Task: estimate the DFT (r2SCAN) result for ScNbB4 (P6/mmm).
Answer: mean atomic volume 10 A^3/atom

Q: What does DFT (r2SCAN) give for SiBCP (P3m1)?
A: The mean atomic volume is 11 A^3/atom.

Task: estimate the r²SCAN+rVV10 result for Ni3GeTe2 (P63/mmc).
Answer: mean atomic volume 18 A^3/atom

Task: estimate the DFT (LDA) result for CoBe6 (R-3).
Answer: mean atomic volume 8 A^3/atom

Q: What does DFT (r2SCAN) give for GaBP2 (P-4m2)?
A: The mean atomic volume is 16 A^3/atom.

Q: What does hybrid DFT (HSE06) give for HgGa2SiP4 (Pmn2_1)?
A: The mean atomic volume is 21 A^3/atom.

Q: What does r²SCAN+U give for Cu2NiSnO4 (P2/m)?
A: The mean atomic volume is 12 A^3/atom.

Task: estimate the r²SCAN+rVV10 result for OsO2Br2 (I4/mmm).
Answer: mean atomic volume 21 A^3/atom

Q: What does r²SCAN+U give for FeOBr (Pmmn)?
A: The mean atomic volume is 19 A^3/atom.

Task: estimate the DFT (r2SCAN) result for Na2BaO (P4/nmm).
Answer: mean atomic volume 29 A^3/atom

Q: What does DFT (r2SCAN) give for Sc2Te (Pnma)?
A: The mean atomic volume is 24 A^3/atom.

Task: estimate the r²SCAN+rVV10 result for half-Heusler LuPtSb.
Answer: mean atomic volume 23 A^3/atom

Q: What does hybrid DFT (HSE06) give for Th3N4 (thorium(IV) nitride) (I-43d)?
A: The mean atomic volume is 16 A^3/atom.
Experiment gives Th3N4 (R-3m) a volume of 16.94 Å³/atom (diffraction).

Q: What does r²SCAN+rVV10 give for Hg2Ta3Se6 (P3m1)?
A: The mean atomic volume is 23 A^3/atom.

Task: estimate the r²SCAN+U result for ScCm7Mo6O30 (P1).
Answer: mean atomic volume 13 A^3/atom

Task: estimate the DFT (r2SCAN) result for Sc3ZrN4 (Cmmm).
Answer: mean atomic volume 12 A^3/atom